C4H8BF4N5 (P-1): theory against experiment

### Volume
| source | value | notes |
|---|---|---|
| r2SCAN+rVV10 | 9.14 Å³/atom | calculated |
| lab | 10.03 Å³/atom | 296 K, diffraction |